First-principles data

LuCoC2 in Amm2 / SCAN+rVV10 / density of states within about 0.2 eV of the Fermi level: 0.347 states/eV per atom
Al3 As2 Ga1 N2 in No. 8 / rVV10 / density of states within about 0.2 eV of the Fermi level: 0.044 states/eV per atom
Bi4 Ge1 Hg2 Si1 in No. 82 / r2SCAN+rVV10+SOC / density of states within about 0.2 eV of the Fermi level: 0.142 states/eV per atom
WPt2 in Immm, -2.25% uniaxial strain along [100] / BLYP / density of states within about 0.2 eV of the Fermi level: 0.616 states/eV per atom / mean Fermi velocity: 5.236 10⁵ m/s / uniaxial stress, positive in tension: -7.397 GPa
Ag4 V3 in No. 191, in the unit cell of V3Pd4 / r²SCAN / density of states within about 0.2 eV of the Fermi level: 0.789 states/eV per atom
In5Sn in Cmmm / DFT-LDA / density of states within about 0.2 eV of the Fermi level: 0.471 states/eV per atom
Ti4ZnInC2 in P-6m2 / DFT-LDA / density of states within about 0.2 eV of the Fermi level: 0.651 states/eV per atom
Cu2 In1 Zr1 in No. 47 / r2SCAN+SOC / density of states within about 0.2 eV of the Fermi level: 0.531 states/eV per atom / mean Fermi velocity: 5.970 10⁵ m/s
SnTi2Te6 in C2/m / revTPSS (remark: doubtful) / density of states within about 0.2 eV of the Fermi level: 0.460 states/eV per atom
Ag8 Al1 in No. 139 / r2SCAN+rVV10 / density of states within about 0.2 eV of the Fermi level: 0.261 states/eV per atom
Rh2In2Sn in P-3m1, +3% biaxial strain in the (0001) plane / BLYP / density of states within about 0.2 eV of the Fermi level: 0.712 states/eV per atom / energy relative to the unstrained cell: 14.35 meV/atom / mean in-plane stress, positive in tension: 3.606 GPa
V2CGe in P63/mmc, at 3 GPa / MS-B86bl / density of states within about 0.2 eV of the Fermi level: 0.571 states/eV per atom
Ir1 Ta3 in No. 223 / HSE / density of states within about 0.2 eV of the Fermi level: 0.185 states/eV per atom
Au1 Mg4 Zr1 in No. 191 / GGA-PBEsol / density of states within about 0.2 eV of the Fermi level: 0.457 states/eV per atom / elastic constant C11: 123.8 GPa / elastic constant C12: 40.23 GPa / elastic constant C13: 28.61 GPa / elastic constant C33: 163.2 GPa / elastic constant C44: -12.37 GPa
Mn2 Os1 Si1 in No. 47, ε_biax = +2.4% in the (100) plane / DFT-LDA (remark: doubtful) / density of states within about 0.2 eV of the Fermi level: 0.670 states/eV per atom / mean Fermi velocity: 2.350 10⁵ m/s / spin polarisation near the Fermi level: 68.84 % / largest spin moment on one atom: 2.485 μB
rhombohedral LaFeO3 in R-3c, at 2.5 GPa / r²SCAN / density of states within about 0.2 eV of the Fermi level: 0.226 states/eV per atom / spin polarisation near the Fermi level: -17.48 % / largest spin moment on one atom: 3.992 μB [expt.: LaFeO3 (orthorhombic perovskite, Pnma) at ambient pressure: ordered moment = 4.6 μB (for Fe)]
Pt3 Sn1 in No. 194 / GGA-PBEsol / density of states within about 0.2 eV of the Fermi level: 0.565 states/eV per atom
Mo1 N2 Zr1 in No. 38 / r2SCAN+D3(BJ)+SOC / density of states within about 0.2 eV of the Fermi level: 0.253 states/eV per atom
Ir1 Mo2 Ni1 in No. 65 / r2SCAN+rVV10 / density of states within about 0.2 eV of the Fermi level: 0.780 states/eV per atom / mean Fermi velocity: 4.045 10⁵ m/s
Al1 Co5 Ta2 in No. 21, uniaxial strain ε = +2.4% along [100] / optB86b-vdW / density of states within about 0.2 eV of the Fermi level: 0.972 states/eV per atom / spin polarisation near the Fermi level: -28.84 % / largest spin moment on one atom: 0.937 μB
La2GaSi2Ge in P-6m2, on the lattice of La2GaAl2Ge / MS1 / density of states within about 0.2 eV of the Fermi level: 0.594 states/eV per atom
Al2 C1 Ti6 in No. 189, in the unit cell of Ti6Ga2C / GGA-PBEsol / density of states within about 0.2 eV of the Fermi level: 0.764 states/eV per atom
Re1 Ta4 W1 in No. 123 / vdW-DF3-opt1 / density of states within about 0.2 eV of the Fermi level: 0.661 states/eV per atom
Hf1 Se3 Te3 Zr2 in No. 156, P = 3 GPa / rev-vdW-DF2 / density of states within about 0.2 eV of the Fermi level: 0.274 states/eV per atom
Ca3 Mg1 O1 in No. 221, in the unit cell of Ba3MgO / LDA+SOC / density of states within about 0.2 eV of the Fermi level: 0.622 states/eV per atom
B2 Ru2 Tb1 in No. 139, uniaxial ε_[110] = -1.5%, ε_⊥ = 0 / PBEsol+SOC / density of states within about 0.2 eV of the Fermi level: 1.678 states/eV per atom / largest spin moment on one atom: 5.769 μB / largest orbital moment on one atom, in size: 1.461 μB
Ba1 Mn2 Sb2 in No. 139, uniaxial strain ε = +2% along [100] / r²SCAN (remark: not the ground state) / density of states within about 0.2 eV of the Fermi level: 0.560 states/eV per atom / spin polarisation near the Fermi level: -41.89 % / largest spin moment on one atom: 4.431 μB [expt.: Ba1 Mn2 Sb2 (I4/mmm): ordered moment = 3.83 μB (for Mn, at 6 K, by neutron diffraction, on a single crystal)]
Cu1 Ge1 Hf1 Si1 in No. 129 / MS-B86bl / density of states within about 0.2 eV of the Fermi level: 0.394 states/eV per atom
Co1 Re1 Rh1 Si1 in No. 216, in the unit cell of MnRhCoSi / DFT-LDA / density of states within about 0.2 eV of the Fermi level: 1.367 states/eV per atom / mean Fermi velocity: 2.226 10⁵ m/s / spin polarisation near the Fermi level: -36.96 % / largest spin moment on one atom: 0.867 μB
Ni2 Sr1 Zn3 in No. 191 / r²SCAN / density of states within about 0.2 eV of the Fermi level: 0.509 states/eV per atom / Drude plasma energy (mean over directions): 5.570 eV / Drude plasma energy (in the basal plane): 4.576 eV / Drude plasma energy (along c): 7.154 eV / resistivity times mean free path, ρλ (mean over directions): 10.24 10⁻¹⁶ Ω m² / resistivity times mean free path, ρλ (in the basal plane): 13.54 10⁻¹⁶ Ω m²
B2 Sc1 in No. 191, in the unit cell of AlB2 / WC+SOC / density of states within about 0.2 eV of the Fermi level: 0.277 states/eV per atom / mean Fermi velocity: 6.379 10⁵ m/s
Ce1 Ga6 Ir2 La1 in No. 38, +2% equibiaxial strain in (001), other strain components zero / r²SCAN / density of states within about 0.2 eV of the Fermi level: 0.964 states/eV per atom / energy relative to the unstrained cell: 9.243 meV/atom / mean in-plane stress, positive in tension: 3.524 GPa